DFT results

Compound  Space group  System  expt.  Theory  Remark  Result
VMo₇  P4/mmm  -  -  HSE06 hybrid DFT  without LO-TO splitting  highest zone-center phonon frequency 295 cm⁻¹
InGa3N4  Pmm2  -  In0.25Ga0.75N (alloy, wurtzite, P63mc): band gap 2.71 eV (film, spectroscopic ellipsometry)  WC  -  calculated band gap 0.8 eV
tungsten diboride  R3̄m  -  WB2 (P6/mmm): volume 8.03 Å³/atom (diffraction)  HSE06 hybrid DFT  -  volume 9 Å³ per atom
NiZrF6  Fm-3m  +1.5% biaxial strain in the (001) plane, other dimensions held  -  r2SCAN meta-GGA  -  net magnetic moment 0.2 μB per atom
Sc₄SnB₂Se  P6̄m2  -  -  DFT (PBEsol)  -  formation energy -0.7 eV per atom
WV₃C₄  Pmm2  -  -  MACE-MPA-0 (machine-learned potential)  -  volume 10 Å³ per atom
ordered HgS₀.₄Te₀.₆  Imm2  -  -  DFT (PBEsol)  metallic, and in good metals electrons carry most of the heat; the lattice part leaves out scattering by electrons, so may be too high  lowest optical phonon at the zone centre (negative if imaginary) 16.98 cm⁻¹; mean lattice thermal conductivity at 300 K 0.757 W/(m K); mean lattice thermal conductivity at 300 K with a single isotope of each element 0.759 W/(m K)
PdIn₂  I4/mcm  -0.8% (100) biaxial strain  -  DFT-LDA  -  density of states within about 0.2 eV of the Fermi level 0.383 states/eV per atom
Ba₂NF  R3̄m  +0.8% (0001) biaxial strain  -  vdW-DF2  -  energy relative to the unstrained cell 0.748 meV/atom; mean in-plane stress, positive in tension 0.734 GPa
Li₄SrP₂  R3̄m  -  -  DFT (PBEsol)  -  volume 17 Å³ per atom
Zr₃S₄Te₂  P3̄m1  -  -  LDA (VWN)  -  density of states within about 0.2 eV of the Fermi level 0.282 states/eV per atom
wurtzite indium phosphide  P6₃mc  -2.4% (112̄0) biaxial strain  -  GFN1-xTB (tight binding)  -  energy relative to the unstrained cell 11.11 meV/atom; mean in-plane stress, positive in tension -2.759 GPa
IrRhCdIn  F4̄3m  -  -  OFR2  -  volume 16 Å³ per atom
ordered AlTe₀.₅Se₀.₂₅S₀.₂₅  R3m  -  -  DFT-LDA  -  mean electron effective mass 0.39 electron masses
ordered Ge₀.₂₅Si₀.₇₅O₂  Cmmm  -  -  DFT (PBEsol)  -  shear modulus (Hill average) 188.2 GPa; Young's modulus (Hill average) 460.6 GPa; Poisson's ratio (Hill average) 0.224; longitudinal speed of sound in a polycrystal 10.51 km/s; transverse speed of sound in a polycrystal 6.272 km/s
K₂LiAgThO₄  Cm  -  -  HSE06 hybrid DFT  -  calculated smallest direct gap 4.227 eV
LaScO₂  R3̄m  pressure: 12 GPa  -  HISS  -  lowest optical phonon at the zone centre (negative if imaginary) 146.0 cm⁻¹
HfMoGe  Pnma  -  -  SOGGA  -  density of states within about 0.4 eV of the Fermi level 0.455 states/eV per atom
Sr₂Tl₃GaP₄  Cm  -  -  DFT (PBEsol)  doubtful: it relaxed to a cell whose proportions differ from the given one's by over 8%  highest zone-centre vibration of the computed cell 289.9 cm⁻¹; energy of mixing from SrGa2P2 and SrTl2P2 in the R-3m structure 10.12 meV/atom
TiMoPtNi  Pmmm  -  -  TM  -  formation energy -0.4 eV per atom
ScZrN  P3m1  -  -  DFT (PBEsol)  -  lowest optical phonon at the zone centre (negative if imaginary) 191.8 cm⁻¹; resistivity from phonons at 300 K (in the basal plane) 33.16 μΩ cm; resistivity from phonons at 300 K (along c) 53.64 μΩ cm; electron-phonon coupling constant λ 0.261; electrons' mean free path at 300 K 5.674 nm
face-centered cubic iridium  -  -0.75% uniaxial strain parallel to [111]  Ir (Fm-3m): product of resistivity and mean free path 3.8 10⁻¹⁶ Ω m² (film, 295 K, by Fuchs' model, Fuchs-Sondheimer fit of resistivity against thickness)  r2SCAN meta-GGA  -  density of states within about 0.2 eV of the Fermi level 0.885 states/eV per atom; mean Fermi velocity 8.125 10⁵ m/s; Drude plasma energy (mean over directions) 10.81 eV; Drude plasma energy (in the basal plane) 10.81 eV; Drude plasma energy (along c) 10.82 eV; resistivity times mean free path, ρλ (mean over directions) 3.730 10⁻¹⁶ Ω m²
ZnInGaSe₂STe  P1  -  -  optB88-vdW  -  volume 27 Å³ per atom
C15 LaRu₂  -  -  volume 19.05 Å³/atom (diffraction)  optPBE-vdW  -  volume 19 Å³ per atom